[DFT-PBE] InGa2Al5N8 (P-42m), -1.5% biaxial strain in the (001) plane: electron band mass = 0.24 m₀
[r²SCAN+D3(BJ)] Pt₂Se₃Te (P2/m), under biaxial strain of +2% in the (001) plane: maximum first-shell bond length around platinum = 2.663 Å, (001) out-of-plane strain = -3.826 %
[CHGNet 0.3.0 (machine-learned potential)] Cr2S3 (R-3), +2.4% uniaxial strain along [0001]: volume = 18 Å3/atom
[DFT-r2SCAN] SiGe (Cm): formation energy per atom = 0.0 eV per atom
[DFT-PBE] Pt₂SiTa (Pmc2₁): formation energy per atom = -0.6 eV per atom
[DFT-PBEsol] alpha-germanium(II) telluride, [112̄0] axis strained uniaxially by +1%: calculated minimum direct band gap = 0.510 eV
[DFT-r2SCAN] K₈SeTe₃ (Pm3̄m): calculated band gap = 2.4 eV
[DFT-PBE] C₁₄GeSi (Imm2): hole effective mass (harmonic mean over directions) = 0.530 m₀
[DFT-PBEsol] BiLaO₆Sc₂ (R32): formation energy per atom = -3.0 eV per atom
[DFT-PBEsol] niobium monophosphide (NbP) (I4₁md), under biaxial strain of +1% in the (001) plane: volume = 16 Å3/atom
[DFT-r2SCAN] GaLi₃ (Fm3̄m) (remark: doubtful): Fermi velocity averaged over the Fermi surface = 8.591 10⁵ m/s
[DFT-PBE] CaGa₂P₂ (P6₃/mmc), +2.4% biaxial strain parallel to (0001), zero out-of-plane strain (remark: doubtful: the gap is so narrow that the bands may be crossed or inverted): calculated band gap = 0.1 eV
[PET-MAD-S 1.6 (machine-learned potential)] Al₅InN₆ (P3m1), shear strain of +3.6% between the [11̄00] and [112̄0] directions: ΔE vs. the undeformed cell = 5.058 meV per atom, stress in shear = 4.012 GPa
[PET-MAD-S 1.6 (machine-learned potential)] rock-salt PbSe (Fm-3m): modulus of rigidity (Hill average) = 22.01 GPa, Young's modulus (Voigt–Reuss–Hill average) = 57.20 GPa, elastic stiffness c11 = 111.7 GPa, elastic stiffness c12 = 15.48 GPa, elastic stiffness c44 = 12.24 GPa, ν (Hill average) = 0.299; vs experimental value: shear modulus = 25.3 GPa (300 K, ultrasonic pulse-echo), Young's modulus = 64.8 GPa, C11 = 123.7 GPa (rock salt, 298 K), C12 = 19.7 GPa (rock salt, 77.4 K), C44 = 15.9 GPa (300 K), Poisson's ratio = 0.27 (polycrystal, PECS sintered)
[DFT-PBEsol] silicon(IV) oxide (SiO₂) (I4₁/amd), under biaxial strain of +3% in the (100) plane: calculated minimum direct band gap = 5.909 eV; vs experimental value: unstrained SiO2 (P42/mnm): optical gap = 8.75 eV (single crystal, 290 K, optical absorption threshold)
[vdW-DF-C09] HfZr2Nb2O10 (R-3m), -1% biaxial strain in the (0001) plane: calculated band gap = 0.0 eV